Computed values

Task: estimate the HSE06@PBE result for monoclinic InAl2AsSb2 (Cm).
Answer: theoretical E_gap 1.18 eV

Task: estimate the r2SCAN+rVV10 result for WMo3S4Se4 (Cm).
Answer: theoretical E_gap 0.86 eV

Q: What does r²SCAN give for monoclinic InGa5P6 (Cm)?
A: The theoretical E_gap is 1.73 eV.

Task: estimate the HSE06 result for trigonal HgZn3Te4 (P3m1).
Answer: theoretical E_gap 1.09 eV

Q: What does SCAN give for orthorhombic K2MgO2 (Immm)?
A: The theoretical E_gap is 1.47 eV.

In experiments on InN (zincblende, F-43m) at ambient pressure, the band gap is 0.61 eV (direct).
Task: estimate the PBE0 result for cubic indium(III) nitride (under 4.5 GPa).
Answer: theoretical E_gap 1.15 eV

Task: estimate the PBE result for infinite-layer SrFeO2 (P4/mmm) (opposite spins on successive (100) layers).
Answer: theoretical E_gap 0.00 eV

Q: What does HSE06@PBE give for Ge2SiN4 (Pm) (+1% uniaxial strain along [010])?
A: The theoretical E_gap is 4.58 eV.

Task: estimate the PBE result for trigonal InGa2Bi3 (P3m1) (+1.5% biaxial strain parallel to (10-10)).
Answer: theoretical E_gap 0.00 eV

Task: estimate the HSE06 result for cubic dipotassium telluride (Fm-3m).
Answer: theoretical E_gap 2.88 eV

Task: estimate the HSE06 result for K2Ag2SeTe (P4mm) (-1% biaxial strain in the (001) plane).
Answer: theoretical E_gap 1.23 eV

Q: What does HSE06@PBE give for a two-dimensional (2D) nanosheet of WMoSeS2Te (ε_xx = +1.6%, other strain components zero, x ∥ shortest lattice vector)?
A: The theoretical E_gap is 1.96 eV.

Q: What does HSE03 give for orthorhombic ScNbZr2H6 (Amm2) (under 1.5 GPa)?
A: The theoretical E_gap is 0.00 eV.

Task: estimate the HSE06 result for rhombohedral lead zirconate titanate 50/50 (R3m).
Answer: theoretical E_gap 4.18 eV

When HfTiO4 (orthorhombic, Pbcn) is measured, the optical gap is 3.42 eV (film, annealed, indirect allowed transition, XPS Hf:Ti 0.38:0.62, optical absorption).
Task: estimate the LDA result for monoclinic hafnium titanate (P21/c).
Answer: theoretical E_gap 2.14 eV

In the lab, InTe (I4/mcm) shows a band gap of 0.22 eV (polycrystal, optical absorption).
Task: estimate the HSE06@PBE result for rhombohedral indium(II) telluride (R3m).
Answer: theoretical E_gap 0.65 eV